At the r2SCAN level, Sr4IrGe (C2/c) shows a volume of 33.6 Å3/atom.
At the r2SCAN level, the yttrium zirconium tin nitride Y4Zr2Sn3N3 (C2/c) shows a volume of 19.5 Å3/atom.
According to r2SCAN, Au (I4/mmm) has a volume of 17.7 Å3/atom. In the lab, Au (Fm-3m) shows a volume of 16.88 Å³/atom (293 K, diffraction).
At the r2SCAN level, BaMgIn intermetallic (C2/m) shows a volume of 33.8 Å3/atom.
At the r2SCAN level, the hafnium zirconium rhodium antimonide HfZrRh2Sb2 (Pm) shows a volume of 20.6 Å3/atom.
According to r2SCAN, AlPt2RhZn2Zr3 (Amm2) has a volume of 17.3 Å3/atom.
At the r2SCAN+rVV10 level, the cesium potassium molybdenum sulfide CsK2MoS4 (Fmm2) shows a volume of 30.5 Å3/atom.
According to r2SCAN, B4O9Sm2 (P-1) has a volume of 9.6 Å3/atom.
At the r2SCAN level, the yttrium palladium germanide Y2Pd3Ge2 (C2/m) shows a volume of 18.7 Å3/atom.
According to r2SCAN+U+rVV10, the lithium iron chloride LiFe2Cl6 (C2) has a volume of 23.6 Å3/atom.
According to r2SCAN+rVV10, the potassium thallium chloride K3TlCl4 (I4/mmm) has a volume of 30.8 Å3/atom.
According to r2SCAN, the lithium gadolinium technetium oxide Li4GdTcO6 (C2) has a volume of 10.6 Å3/atom.
At the r2SCAN level, Ba3SrMg4 (P4/mmm) shows a volume of 40.8 Å3/atom.
At the r2SCAN level, Zr3Cu4 intermetallic (I4/mmm) shows a volume of 16.5 Å3/atom.
According to r2SCAN, C2SiZr3 (P63/mmc) has a volume of 15.2 Å3/atom.
At the r2SCAN+rVV10 level, C14H14Br4Hg2S2 (C2/c) shows a volume of 13.3 Å3/atom.